How well do first-principles methods describe C9H9N5O (P-1)?

Volume: calculated: r2SCAN+rVV10 9.06 Å³/atom | lab: 9.43 Å³/atom (100 K, diffraction)